{"formula": "zinc-blende gallium mononitride", "sg": "F-43m", "xc": "DFT (PBEsol)", "remark": "without LO-TO splitting", "highest-frequency Γ mode without LO–TO splitting [1/cm]": 537, "experimental value": "highest zone-centre phonon 552 cm⁻¹"}
{"formula": "SnPtSe4", "case": "sheet", "xc": "DFT (r2SCAN)", "remark": "without LO-TO splitting", "highest-frequency Γ mode without LO–TO splitting [1/cm]": 237}
{"formula": "Hf2Ta3V2C7", "sg": "R3m", "xc": "MACE-MPA-0 (machine-learned potential)", "remark": "without LO-TO splitting", "highest-frequency Γ mode without LO–TO splitting [1/cm]": 690}
{"formula": "ordered PdGe0.5Si0.5", "sg": "P4mm", "xc": "PET-OMat-S (machine-learned potential)", "remark": "without LO-TO splitting", "highest-frequency Γ mode without LO–TO splitting [1/cm]": 287}